Simulation summary

CuHg2AlS4 [I-4, no. 82] by r²SCAN → lattice thermal conductivity in its best direction at 300 K by the Boltzmann equation in r2SCAN 0.91 W/(m K)
K3In3Ge12Si8 [Pm-3n, no. 223], temperature: 300 by r²SCAN → lattice thermal conductivity in its best direction at 300 K by the Boltzmann equation in r2SCAN 4.37 W/(m K), mean lattice thermal conductivity with one isotope of each element at 300 K by the Boltzmann equation in r2SCAN 4.45 W/(m K), share of the heat-carrying phonons' scattering that is by four-phonon collisions in r2SCAN at 300 K 12 %, free path beyond which half of the heat is carried at 300 K by the Boltzmann equation in r2SCAN 132.3 nm, lattice thermal conductivity along a at 300 K by the Boltzmann equation in r2SCAN 4.37 W/(m K), lattice thermal conductivity along b at 300 K by the Boltzmann equation in r2SCAN 4.37 W/(m K)
PtS [P42/m] by r²SCAN → lattice thermal conductivity in its best direction at 300 K by the Boltzmann equation in r2SCAN 32.77 W/(m K), rise in the lattice thermal conductivity in r2SCAN at 300 K with one isotope of each element 8.1 %
cubic Sc2O3, temperature: 300 by r²SCAN → lattice thermal conductivity in its best direction at 300 K by the Boltzmann equation in r2SCAN 14.16 W/(m K), mean lattice thermal conductivity with one isotope of each element at 300 K by the Boltzmann equation in r2SCAN 14.19 W/(m K), share of the heat-carrying phonons' scattering that is by four-phonon collisions at 300 K by the Boltzmann equation in r2SCAN 2.0 %, free path beyond which half of the heat is carried at 300 K by the Boltzmann equation in r2SCAN 75.7 nm, lattice thermal conductivity along a at 300 K by the Boltzmann equation in r2SCAN 14.16 W/(m K), lattice thermal conductivity along b at 300 K by the Boltzmann equation in r2SCAN 14.16 W/(m K) [measured: thermal conductivity 18 W/(m K) (cubic)]
RaMnO3 [P63/mmc, no. 194], temperature: 300 by r²SCAN (remark: without scattering by spins) → lattice thermal conductivity in its best direction at 300 K by the Boltzmann equation in r2SCAN 47.08 W/(m K), mean lattice thermal conductivity with one isotope of each element at 300 K by the Boltzmann equation in r2SCAN 18.05 W/(m K), lattice thermal conductivity along a at 300 K by the Boltzmann equation in r2SCAN 3.46 W/(m K), lattice thermal conductivity along b at 300 K by the Boltzmann equation in r2SCAN 3.46 W/(m K), lattice thermal conductivity along c at 300 K by the Boltzmann equation in r2SCAN 47.08 W/(m K)
CsMoBr4 [P21/c], temperature: 300 by r²SCAN (remark: without scattering by spins) → lattice thermal conductivity in its best direction at 300 K by the Boltzmann equation in r2SCAN 0.35 W/(m K), mean lattice thermal conductivity with one isotope of each element at 300 K by the Boltzmann equation in r2SCAN 0.24 W/(m K), lattice thermal conductivity along a at 300 K by the Boltzmann equation in r2SCAN 0.18 W/(m K), lattice thermal conductivity along b at 300 K by the Boltzmann equation in r2SCAN 0.35 W/(m K), lattice thermal conductivity along c at 300 K by the Boltzmann equation in r2SCAN 0.16 W/(m K)
Cs5RbIn2Bi2As2 [C2/m, no. 12], temperature: 300 by r²SCAN+rVV10 → lattice thermal conductivity in its best direction at 300 K by the Boltzmann equation in r2SCAN 0.38 W/(m K), mean lattice thermal conductivity with one isotope of each element at 300 K by the Boltzmann equation in r2SCAN 0.26 W/(m K), share of the heat-carrying phonons' scattering that is by four-phonon collisions at 300 K by the Boltzmann equation in r2SCAN 18.2 %, free path beyond which half of the heat is carried at 300 K by the Boltzmann equation in r2SCAN 6.1 nm, lattice thermal conductivity along a at 300 K by the Boltzmann equation in r2SCAN 0.18 W/(m K), lattice thermal conductivity along b at 300 K by the Boltzmann equation in r2SCAN 0.38 W/(m K)
Fe7Ga4Al20 [Pm-3], temperature: 300 by r²SCAN → lattice thermal conductivity in its best direction at 300 K by the Boltzmann equation in r2SCAN 1.54 W/(m K), mean lattice thermal conductivity with one isotope of each element at 300 K by the Boltzmann equation in r2SCAN 1.54 W/(m K), share of the heat-carrying phonons' scattering that is by four-phonon collisions at 300 K by the Boltzmann equation in r2SCAN 12.9 %, free path beyond which half of the heat is carried at 300 K by the Boltzmann equation in r2SCAN 1.9 nm, lattice thermal conductivity along a at 300 K by the Boltzmann equation in r2SCAN 1.54 W/(m K), lattice thermal conductivity along b at 300 K by the Boltzmann equation in r2SCAN 1.54 W/(m K)
CsAsTe [P-421c, no. 114], temperature: 300 by r²SCAN+rVV10 → lattice thermal conductivity in its best direction at 300 K by the Boltzmann equation in r2SCAN 0.25 W/(m K), mean lattice thermal conductivity with one isotope of each element at 300 K by the Boltzmann equation in r2SCAN 0.22 W/(m K), share of the heat-carrying phonons' scattering that is by four-phonon collisions at 300 K by the Boltzmann equation in r2SCAN 16.1 %, free path beyond which half of the heat is carried at 300 K by the Boltzmann equation in r2SCAN 7.0 nm, lattice thermal conductivity along a at 300 K by the Boltzmann equation in r2SCAN 0.25 W/(m K), lattice thermal conductivity along b at 300 K by the Boltzmann equation in r2SCAN 0.25 W/(m K)
LaOS [Cmce, no. 64] by r²SCAN → lattice thermal conductivity in its best direction at 300 K by the Boltzmann equation in r2SCAN 7.05 W/(m K)
In2Te4S [P-1], temperature: 300 by r²SCAN+rVV10 → lattice thermal conductivity in its best direction at 300 K by the Boltzmann equation in r2SCAN 2.97 W/(m K), mean lattice thermal conductivity with one isotope of each element at 300 K by the Boltzmann equation in r2SCAN 1.47 W/(m K), share of the heat-carrying phonons' scattering that is by four-phonon collisions at 300 K by the Boltzmann equation in r2SCAN 10.0 %, free path beyond which half of the heat is carried at 300 K by the Boltzmann equation in r2SCAN 35.0 nm, lattice thermal conductivity along a at 300 K by the Boltzmann equation in r2SCAN 1.00 W/(m K), lattice thermal conductivity along b at 300 K by the Boltzmann equation in r2SCAN 2.97 W/(m K)
ZnPo [F-43m], temperature: 300 by r²SCAN+rVV10 → lattice thermal conductivity in its best direction at 300 K by the Boltzmann equation in r2SCAN 10.83 W/(m K), mean lattice thermal conductivity with one isotope of each element at 300 K by the Boltzmann equation in r2SCAN 10.99 W/(m K), share of the heat-carrying phonons' scattering that is by four-phonon collisions at 300 K by the Boltzmann equation in r2SCAN 44.4 %, free path beyond which half of the heat is carried at 300 K by the Boltzmann equation in r2SCAN 236.2 nm, lattice thermal conductivity along a at 300 K by the Boltzmann equation in r2SCAN 10.83 W/(m K), lattice thermal conductivity along b at 300 K by the Boltzmann equation in r2SCAN 10.83 W/(m K)
CsSrAsO3 [P213, no. 198], temperature: 300 by r²SCAN → lattice thermal conductivity in its best direction at 300 K by the Boltzmann equation in r2SCAN 0.65 W/(m K), mean lattice thermal conductivity with one isotope of each element at 300 K by the Boltzmann equation in r2SCAN 0.65 W/(m K), share of the heat-carrying phonons' scattering that is by four-phonon collisions at 300 K by the Boltzmann equation in r2SCAN 15.9 %, free path beyond which half of the heat is carried at 300 K by the Boltzmann equation in r2SCAN 17.9 nm, lattice thermal conductivity along a at 300 K by the Boltzmann equation in r2SCAN 0.65 W/(m K), lattice thermal conductivity along b at 300 K by the Boltzmann equation in r2SCAN 0.65 W/(m K)
rhombohedral WS2, temperature: 300 by r²SCAN+rVV10 → lattice thermal conductivity in its best direction at 300 K by the Boltzmann equation in r2SCAN 197.83 W/(m K), mean lattice thermal conductivity with one isotope of each element at 300 K by the Boltzmann equation in r2SCAN 180.19 W/(m K), share of the heat-carrying phonons' scattering that is by four-phonon collisions at 300 K by the Boltzmann equation in r2SCAN 4.8 %, free path beyond which half of the heat is carried at 300 K by the Boltzmann equation in r2SCAN 337.1 nm, lattice thermal conductivity along a at 300 K by the Boltzmann equation in r2SCAN 197.83 W/(m K), lattice thermal conductivity along b at 300 K by the Boltzmann equation in r2SCAN 197.83 W/(m K) [measured: WS2 (P63/mmc): thermal conductivity 124 W/(m K) (in the basal plane, 295 K)]
monoclinic Y2MoO6, temperature: 300 by r²SCAN → lattice thermal conductivity in its best direction at 300 K by the Boltzmann equation in r2SCAN 3.69 W/(m K), mean lattice thermal conductivity with one isotope of each element at 300 K by the Boltzmann equation in r2SCAN 3.04 W/(m K), share of the heat-carrying phonons' scattering that is by four-phonon collisions at 300 K by the Boltzmann equation in r2SCAN 6.0 %, free path beyond which half of the heat is carried at 300 K by the Boltzmann equation in r2SCAN 19.4 nm, lattice thermal conductivity along a at 300 K by the Boltzmann equation in r2SCAN 3.34 W/(m K), lattice thermal conductivity along b at 300 K by the Boltzmann equation in r2SCAN 2.60 W/(m K)
MgHfO3 [R3c, no. 161] by r²SCAN → lattice thermal conductivity in its best direction at 300 K by the Boltzmann equation in r2SCAN 13.54 W/(m K), ratio of the lattice thermal conductivity to the linear expansion at 300 K in r2SCAN 1.64 MW/m
NaCdSb [Pnma, no. 62], temperature: 300 by r²SCAN → lattice thermal conductivity in its best direction at 300 K by the Boltzmann equation in r2SCAN 1.18 W/(m K), mean lattice thermal conductivity with one isotope of each element at 300 K by the Boltzmann equation in r2SCAN 0.94 W/(m K), share of the heat-carrying phonons' scattering that is by four-phonon collisions at 300 K by the Boltzmann equation in r2SCAN 10.7 %, free path beyond which half of the heat is carried at 300 K by the Boltzmann equation in r2SCAN 14.9 nm, lattice thermal conductivity along a at 300 K by the Boltzmann equation in r2SCAN 0.65 W/(m K), lattice thermal conductivity along b at 300 K by the Boltzmann equation in r2SCAN 0.98 W/(m K)
spinel MgGa2O4 [Fd-3m, no. 227], temperature: 300 by r²SCAN → lattice thermal conductivity in its best direction at 300 K by the Boltzmann equation in r2SCAN 22.47 W/(m K), mean lattice thermal conductivity with one isotope of each element at 300 K by the Boltzmann equation in r2SCAN 22.71 W/(m K), share of the heat-carrying phonons' scattering that is by four-phonon collisions at 300 K by the Boltzmann equation in r2SCAN 3.1 %, free path beyond which half of the heat is carried at 300 K by the Boltzmann equation in r2SCAN 148.5 nm, lattice thermal conductivity along a at 300 K by the Boltzmann equation in r2SCAN 22.47 W/(m K), lattice thermal conductivity along b at 300 K by the Boltzmann equation in r2SCAN 22.47 W/(m K) [measured: thermal conductivity 16.26 W/(m K) (spinel, single crystal, 298 K)]
Ag3TaTe4 [P-43m, no. 215], temperature: 300 by r²SCAN+rVV10 → lattice thermal conductivity in its best direction at 300 K by the Boltzmann equation in r2SCAN 2.24 W/(m K), mean lattice thermal conductivity with one isotope of each element at 300 K by the Boltzmann equation in r2SCAN 2.25 W/(m K), share of the heat-carrying phonons' scattering that is by four-phonon collisions at 300 K by the Boltzmann equation in r2SCAN 32.6 %, free path beyond which half of the heat is carried at 300 K by the Boltzmann equation in r2SCAN 88.7 nm, lattice thermal conductivity along a at 300 K by the Boltzmann equation in r2SCAN 2.24 W/(m K), lattice thermal conductivity along b at 300 K by the Boltzmann equation in r2SCAN 2.24 W/(m K)
ZnSnTe2 [R3m], temperature: 300 by r²SCAN+rVV10 → lattice thermal conductivity in its best direction at 300 K by the Boltzmann equation in r2SCAN 2.47 W/(m K), mean lattice thermal conductivity with one isotope of each element at 300 K by the Boltzmann equation in r2SCAN 2.17 W/(m K), share of the heat-carrying phonons' scattering that is by four-phonon collisions at 300 K by the Boltzmann equation in r2SCAN 13.0 %, free path beyond which half of the heat is carried at 300 K by the Boltzmann equation in r2SCAN 21.2 nm, lattice thermal conductivity along a at 300 K by the Boltzmann equation in r2SCAN 2.47 W/(m K), lattice thermal conductivity along b at 300 K by the Boltzmann equation in r2SCAN 2.47 W/(m K)
CaTiTa3V2Co2Ru4Sb7 [R3m], temperature: 300 by r²SCAN → lattice thermal conductivity in its best direction at 300 K by the Boltzmann equation in r2SCAN 8.93 W/(m K), mean lattice thermal conductivity with one isotope of each element at 300 K by the Boltzmann equation in r2SCAN 6.95 W/(m K), share of the heat-carrying phonons' scattering that is by four-phonon collisions at 300 K by the Boltzmann equation in r2SCAN 3.5 %, free path beyond which half of the heat is carried at 300 K by the Boltzmann equation in r2SCAN 50.8 nm, lattice thermal conductivity along a at 300 K by the Boltzmann equation in r2SCAN 8.93 W/(m K), lattice thermal conductivity along b at 300 K by the Boltzmann equation in r2SCAN 8.93 W/(m K)
Ge9O3N10 [P21/m], temperature: 300 by r²SCAN → lattice thermal conductivity in its best direction at 300 K by the Boltzmann equation in r2SCAN 47.68 W/(m K), mean lattice thermal conductivity with one isotope of each element at 300 K by the Boltzmann equation in r2SCAN 23.55 W/(m K), share of the heat-carrying phonons' scattering that is by four-phonon collisions at 300 K by the Boltzmann equation in r2SCAN 7.3 %, free path beyond which half of the heat is carried at 300 K by the Boltzmann equation in r2SCAN 63.5 nm, lattice thermal conductivity along a at 300 K by the Boltzmann equation in r2SCAN 9.65 W/(m K), lattice thermal conductivity along b at 300 K by the Boltzmann equation in r2SCAN 47.68 W/(m K)
MgSi10C10 [P3m1, no. 156], temperature: 300 by r²SCAN → lattice thermal conductivity in its best direction at 300 K by the Boltzmann equation in r2SCAN 146.03 W/(m K), mean lattice thermal conductivity with one isotope of each element at 300 K by the Boltzmann equation in r2SCAN 132.79 W/(m K), share of the heat-carrying phonons' scattering that is by four-phonon collisions at 300 K by the Boltzmann equation in r2SCAN 3.4 %, free path beyond which half of the heat is carried at 300 K by the Boltzmann equation in r2SCAN 102.8 nm, lattice thermal conductivity along a at 300 K by the Boltzmann equation in r2SCAN 146.03 W/(m K), lattice thermal conductivity along b at 300 K by the Boltzmann equation in r2SCAN 146.03 W/(m K)
ZnAl2GeSb4 [I-42m, no. 121], temperature: 300 by r²SCAN → lattice thermal conductivity in its best direction at 300 K by the Boltzmann equation in r2SCAN 26.52 W/(m K), mean lattice thermal conductivity with one isotope of each element at 300 K by the Boltzmann equation in r2SCAN 27.05 W/(m K), share of the heat-carrying phonons' scattering that is by four-phonon collisions at 300 K by the Boltzmann equation in r2SCAN 13.5 %, free path beyond which half of the heat is carried at 300 K by the Boltzmann equation in r2SCAN 814.3 nm, lattice thermal conductivity along a at 300 K by the Boltzmann equation in r2SCAN 26.52 W/(m K), lattice thermal conductivity along b at 300 K by the Boltzmann equation in r2SCAN 26.52 W/(m K)